Simulation summary

At the PBEsol+D3 level, Mg1 O2 Sn1 [P4mm, tetragonal] shows a theoretical electronic band gap of 1.41 eV.
According to PBE, Os [P63/mmc] (+2% uniaxial strain along [11-20]) has a theoretical electronic band gap of 0.00 eV. Experiment gives unstrained Os (P63/mmc) a band gap of 0 eV (a metal, no gap).
According to rev-vdW-DF2, a sheet of GeSb2Se4 (remark: doubtful: the gap is so narrow that the bands may be crossed or inverted) has a theoretical electronic band gap of 0.07 eV.
According to PBE, Mg1 O6 Re1 Sr2 [Fm-3m, cubic] (at 10 GPa) has a theoretical electronic band gap of 0.00 eV.
According to PW91, C1 Fe4 [Pm-3m, cubic] (with the lattice vectors of Fe4N) has a theoretical electronic band gap of 0.00 eV.
At the GW (G0W0 from LDA) level, zinc-blende ZnS [F-43m] shows a theoretical electronic band gap of 3.39 eV. Experimentally, it has a band gap of 3.7 eV (sphalerite, 0 K).
According to HSE06@PBE, Cs1 In1 O2 [P63/mmc, hexagonal] (at 4 GPa) has a theoretical electronic band gap of 3.81 eV.
At the PBE+D3(BJ)-ATM level, Pt2 Sn1 Te6 [P-3m1, trigonal] (uniaxial [1-100] strain of -3%) shows a theoretical electronic band gap of 0.00 eV.